Computed values

When Cd$_{3}$O$_{2}$Se (Pnma) (no spin) is calculated with r2SCAN+rVV10, the volume per atom is 20.1 A^3/atom.
We ran r2SCAN+rVV10 on MgIn4P4Te (P3m1) and found that its volume per atom is 25.7 A^3/atom.
We ran r2SCAN+rVV10 on Zn4InO5(NO3) (P21) and found that its volume per atom is 12.0 A^3/atom.
We ran DFT (PBEsol) on In$_{6}$Sn$_{5}$ (I4/mmm) and found that its volume per atom is 25.9 A^3/atom.
We ran r2SCAN meta-GGA on WRu$_{3}$ (P-6m2) and found that its volume per atom is 14.1 A^3/atom.
When Zn$_{3}$Be$_{11}$S$_{13}$ (P1) is calculated with r2SCAN meta-GGA, the volume per atom is 15.5 A^3/atom.
When MnFeSi$_{4}$ (Cmce) is calculated with r2SCAN meta-GGA, the volume per atom is 12.6 A^3/atom.
We ran r2SCAN+rVV10 on InPS$_{4}$ (I-4) and found that its volume per atom is 24.0 A^3/atom. In the lab, InPS4 (I-4) shows a volume of 23.87 Å³/atom (diffraction).
When RbTaO$_{3}$ (rubidium tantalate) (Pm-3m) is calculated with r2SCAN meta-GGA, the volume per atom is 13.1 A^3/atom. When RbTaO3 (C2/m) is measured, the volume is 16.53 Å³/atom (diffraction).
When stannite-type copper zinc germanium selenide is calculated with r2SCAN meta-GGA, the volume per atom is 21.8 A^3/atom. As measured, Cu2ZnGeSe4 (I-42m) has a volume of 21.73 Å³/atom (diffraction).
When LiSrVO$_{4}$ (lithium strontium vanadate) (I-4) is calculated with r2SCAN meta-GGA, the volume per atom is 13.7 A^3/atom.
We ran HSEsol on ZrAuGa (F-43m) and found that its volume per atom is 19.9 A^3/atom.